{"compound": "HgK2O2 (100)", "space_group": "I4/mmm, tetragonal", "system": "7.8 Å film", "method": "GGA-PBEsol", "average nearest-neighbor distance ⟨d_NN⟩ [Å]": 2.176, "geometric slab thickness excluding atomic radii [Å]": 6.067, "shortest nearest-neighbor distance [Å]": 1.966}
{"compound": "Bi2Sb2S3Te3", "space_group": "Cm, monoclinic", "method": "PBE+D3(BJ)", "enthalpy of formation [eV atom⁻¹]": -0.25}
{"compound": "MoCaO4", "space_group": "I4_1/a, tetragonal", "measured": "shear modulus 39.84 GPa (293 K, Hill average from single-crystal elastic constants), Young's modulus 103 GPa, C11 144 GPa (single crystal, 293 K), C12 64.8 GPa (single crystal, 293 K), C13 46.6 GPa (tetragonal, single crystal, 298 K), C33 126.5 GPa (single crystal)", "method": "LDA", "Hill-averaged shear modulus G_H [GPa]": 38.20, "E_Hill [GPa]": 101.1, "elastic tensor component C11 [GPa]": 165.3, "elastic tensor component C12 [GPa]": 80.99, "elastic tensor component C13 [GPa]": 55.85, "elastic tensor component C33 [GPa]": 145.6}
{"compound": "ScTeCl", "system": "Si_Sc in a sheet, under +1% of biaxial strain in its plane, 25% Si", "method": "GGA-PBEsol", "remark": "doubtful: the moment doesn't fit the electron count, so bands are partly filled on this k-mesh", "M_tot per cell [Bohr magnetons]": 0.875, "maximum atom-resolved spin moment [Bohr magnetons]": 0.194}
{"compound": "Al2SeS", "space_group": "P6_3mc, hexagonal", "system": "nanosheet, 3 layers", "method": "PBE+D3(BJ)", "average electron effective mass [m0]": 0.49}
{"compound": "hexagonal ReB2", "system": "Se_B, 1 in 16", "method": "GGA-PBE", "near-Fermi-level density of states (DOS, window half-width ≈ 0.4 eV) [states/eV per atom]": 0.163}
{"compound": "AlInPAs (11-20)", "space_group": "P3m1, trigonal", "system": "6.1 Å film", "method": "PBE+D3(BJ)", "E_vac − E_CBM [eV]": 4.36}
{"compound": "LaNaO2", "space_group": "I4_1/amd, tetragonal", "measured": "a = 4.8, c = 11.29 Å (α-LiFeO2 type)", "method": "GGA-PBE", "lattice parameter a [Å]": 4.813, "unit-cell parameter c [Å]": 11.52, "crystallographic density D_x [g/cm^3]": 4.828, "average nearest-neighbor distance ⟨d_NN⟩ [Å]": 2.441, "average distance from La to its 6 nearest neighbors [Å]": 2.451}
{"compound": "GaAs (110)", "system": "22.4 Å film", "measured": "surface energy 0.86 J/m² (zinc-blende, (110) face)", "method": "PET-MAD-S 1.6 (machine-learned potential)", "E_surf [J/m^2]": 0.66}
{"compound": "wurtzite ZnTe (10-10)", "space_group": "P6_3mc, hexagonal", "system": "11.1 Å film", "measured": "ZnTe (F-43m): surface energy 0.56 J/m² ((110) face, fracture energy, fracture experiments)", "method": "SevenNet-0+D3(BJ) (machine-learned potential)", "E_surf [J/m^2]": 0.41}
{"compound": "karrooite (Ti2MgO5)", "measured": "formation enthalpy -3.251 eV/atom (298 K, NIST-JANAF thermochemical tables)", "method": "SevenNet-0 (machine-learned potential)", "enthalpy of formation [eV atom⁻¹]": -3.04}
{"compound": "LiGaSe2", "space_group": "R3m", "system": "(11-20) surface, 8.1 Å film", "method": "GGA-PBEsol", "E_vac − E_CBM [eV]": 4.48}